Simulation summary

InSc3O6 (Pm), at 4 GPa; rev-vdW-DF2; cell volume per atom 12 Å³ per atom
tetragonal CsO2, +1% biaxial strain in the (001) plane; AM05; density of electronic states g(E) within roughly 0.2 eV on either side of the Fermi level 2.314 states/eV per atom; Fermi velocity averaged over the Fermi surface 0.916 10⁵ m/s; E(ε) − E(0) 0.199 meV per atom; mean in-plane stress σ∥ (positive = tensile) 0.411 GPa
HgTe2Zn (P-4m2), -3% uniaxial strain along [001]; DFT (PBE); cell volume per atom 33 Å³ per atom
Cl3Cs2I3Pb (R3m); SevenNet-l3i5+D3(BJ) (machine-learned potential) (remark: without LO-TO splitting); highest-frequency Γ mode without LO–TO splitting 234 cm-1
Pb2ZrTiO6 (P4mm); RPBE; formation energy per atom -2.4 eV atom⁻¹
CHf5P4 (R-3m); MACE-MPA-0 (machine-learned potential); cell volume per atom 17 Å³ per atom
K2NbO6Ta (R3m), -0.75% biaxial strain in the (0001) plane; rev-vdW-DF2; computed band-gap energy 1.9 eV [lab value: unstrained KTa0.5Nb0.5O3 (alloy): band gap 3.6 eV]
HfO6Pb2Ti (Amm2); DFT (PBE) (remark: doubtful); mh* (harmonic average over directions) 0.587 m_0
HfO4Si (F-43m); DFT (PBE); computed band-gap energy 4.8 eV [lab value: HfO4Si (amorphous): band gap 6.0 eV]
O3SrTi (R3m), +2.25% biaxial strain in the (11-20) plane; DFT (PBE) (remark: doubtful: the cells may differ in a second way, such as a distortion that only some of them made, so their differences needn't come from the stated change; without LO-TO splitting); highest-frequency Γ mode without LO–TO splitting 555 cm-1 [lab value: unstrained O3SrTi (cubic perovskite, Pm-3m): highest zone-centre phonon 546.1 cm⁻¹ (single crystal, 300 K, FTIR reflectivity)]
Si3Ge2C3 (Cmm2), +1.5% biaxial strain in the (001) plane, other dimensions held; hybrid DFT (HSE06); computed band-gap energy 0.4 eV
AgCuPdSn (F-43m); PET-OMat-S (machine-learned potential); formation energy per atom -0.1 eV atom⁻¹
CsF2K (R-3m), at 2 GPa; PET-OMAD-S (machine-learned potential); cell volume per atom 21 Å³ per atom
Al2LaO6Y (I-42m); DFT (PBE) (remark: doubtful: it includes the strain energy of another functional's geometry); formation energy per atom -3.3 eV atom⁻¹
α-CNa2O3; WC (remark: doubtful); mh* (harmonic average over directions) 2.101 m_0
PbSnS2 (R-3m); hybrid DFT (HSE06); computed minimum vertical band gap 0.387 eV